Calculations on the point defect Co_Ti in rhombohedral barium titanium oxide (in the growth that favours it most) with r2SCAN with HSE06 band edges yield a formation energy E_f of the defect with charge 0 for a Fermi level at the top of the valence band of 1.16 eV, a formation energy E_f of the defect with charge -1 for a Fermi level at the top of the valence band of 2.56 eV, a formation energy E_f of the defect with charge -2 for a Fermi level at the top of the valence band of 4.64 eV and a formation energy E_f of the defect with charge -3 for a Fermi level at the top of the valence band of 8.12 eV.

With r2SCAN+rVV10, we obtain for monoclinic Pd(SO4)2 [C2/m] (at 300 K) a lattice heat conductivity of 6.3 W/(m·K), a lattice thermal conductivity κ_pure of isotopically pure material of 6.3 W/(m·K), a lattice thermal conductivity including grain-boundary scattering (100 nm grains) of 5.0 W/(m·K), a lattice thermal diffusivity α_L of 3.1 mm²/s and a heat-capacity-weighted relative anharmonic linewidth (% of phonon frequency) of 1.3.

Calculations on TiFeIr2 [P4/mmm] with r2SCAN yield a principal EFG component V_zz at the Ir site of 16.7 ×10²¹ V/m², an EFG asymmetry (Ir) of 0.47, an Ir quadrupolar coupling constant C_Q (absolute value) of 329 MHz and an Ir NQR frequency ν_NQR (highest line) of 170 MHz.

With r2SCAN+rVV10 with HSE06 band edges, we obtain for I4/mmm MoSi2(110) on Cmc21 Bi2SiO5(100) (remark: this method failed a lab check: a barrier's change between two metals on one substrate) a Schottky barrier Φ_n of 0.90 eV.

With r2SCAN, we obtain for tetragonal ordered MnCoIrGa0.5Al0.5 [P-4m2] a principal EFG component V_zz at the Ir site of 4.25 ×10²¹ V/m² and an EFG asymmetry (Ir) of 0.11.

Calculations on Fe2ZnAl [Cmmm] with r2SCAN with spin–orbit coupling yield a MAE/V of 0.25 MJ/m³ and an anisotropy energy E_ani of 0.039 meV per magnetic atom.

With r2SCAN with spin–orbit coupling, we obtain for tetragonal TiMn2B2 [I4/mmm] a MAE/V of -0.21 MJ/m³ and an anisotropy energy E_ani of -0.034 meV per magnetic atom.

Calculations on Sm2Ti2O5S2 [I4/mmm] (on the r2SCAN structure) with G0W0@PBE (remark: 4f levels left out) yield a computed energy gap of 2.37 eV. In the lab, it shows a band gap of 2.0 eV.

With r2SCAN+rVV10 with HSE06 band edges, we obtain for PbSe(110) on Ba2TiO4(10-1) (remark: this method missed its lab check) a conduction band offset of PbSe with respect to Ba2TiO4 of -2.88 eV.

With r2SCAN with hybrid band edges, we obtain for the a-Ba0.8Be0.2O–GaN interface (remark: a learned potential made the glass; this method missed its lab check) a valence band offset of GaN with respect to Ba0.8Be0.2O of -0.112 eV.

Calculations on Se_Si substitutional defect at the Si(110)-SiO2 interface, graded-interface model (0.8×10¹⁴ per cm²) with r2SCAN (remark: another sort of site lies lower; an idealized interface; this method failed its lab check) yield an E(impurity at interface) − E(impurity in bulk Si) of -0.80 eV and a ΔV_dopant (electron energy, SiO2 − Si) of 0.13 eV.

Calculations on VTe2 [P63/mmc] with r2SCAN+rVV10 yield a magnetic moment per atom of 0.03 Bohr magnetons per atom.

With r2SCAN, we obtain for orthorhombic TiRhAu [Imm2] a principal EFG component V_zz at the Au site of -21.2 ×10²¹ V/m², an EFG asymmetry (Au) of 0.34, an Au quadrupolar coupling constant C_Q (absolute value) of 280 MHz and an Au NQR frequency ν_NQR (highest line) of 143 MHz.

Calculations on tetragonal BaCaAg [I4mm] with r2SCAN yield a g(E_F) of 0.71 per eV per atom.

With G0W0@HSE06, we obtain for zirconium nickel stannide half-Heusler (on the r2SCAN structure) a computed minimum direct energy gap of 1.37 eV. When it is measured, the smallest direct gap is 1.0 eV (half-Heusler, single crystal, optical reflectivity with Kramers-Kronig analysis).

With GW (G0W0@r2SCAN), we obtain for orthorhombic Ag2GeSe2S [Cmc21] a computed energy gap of 1.27 eV.

Calculations on interstitial Nb in NbSbO4 [Pna21] with r2SCAN with HSE06 band edges (remark: further charges may be stable) yield an E(5+/0) - E_VBM of 2.76 eV, an E_CBM - E(5+/0) of 0.96 eV, an E(0/-) - E_VBM of 3.06 eV and an E_CBM - E(0/-) of 0.66 eV.

With r2SCAN, we obtain for tetragonal Sr5Ge2P [I4/mcm] a cell volume per atom of 31.3 Å^3/atom.

Calculations on the point defect Al_i in cubic aluminium arsenide (in the growth that favours it most) with r2SCAN with HSE06 band edges yield a formation energy E_f of the defect with charge +3 for a Fermi level at the top of the valence band of 0.18 eV, a formation energy E_f of the defect with charge +2 for a Fermi level at the top of the valence band of 1.06 eV and a formation energy E_f of the defect with charge +1 for a Fermi level at the top of the valence band of 1.90 eV.

Calculations on cubic C(110) on Rb2PbCl6(110) with r2SCAN+rVV10 with HSE06 band edges yield a valence band offset of C with respect to Rb2PbCl6 of 0.30 eV and a conduction band offset of C with respect to Rb2PbCl6 of 3.31 eV.

Calculations on monoclinic ordered AgGaTe1.5Se0.5 [C2] with GW (G0W0@r2SCAN) yield a computed minimum direct energy gap of 1.43 eV, a computed E_gap with SO coupling of 1.30 eV and a computed minimum direct band gap with spin-orbit coupling of 1.30 eV.

With r2SCAN+rVV10, we obtain for monoclinic Ag2CdSiTe3Se [Cm] a square root of the a-axis mean-square displacement of Se at 298 K of 0.119 Å, a root mean square displacement (RMSD) of Se along the crystallographic b axis at 298 K of 0.157 Å and a u_rms,∥c(Se, 298 K) of 0.118 Å.

With r2SCAN with spin–orbit coupling, we obtain for orthorhombic MnCo [Imma] a m_orb(Mn) for M ∥ c of 0.014 Bohr magnetons and a m_L(Mn) with spins along the a direction of 0.010 Bohr magnetons.

With r2SCAN, we obtain for orthorhombic CrFe14Ir [Cmmm] an Ir quadrupolar coupling constant C_Q (absolute value) of 322 MHz and an Ir NQR frequency ν_NQR (highest line) of 162 MHz.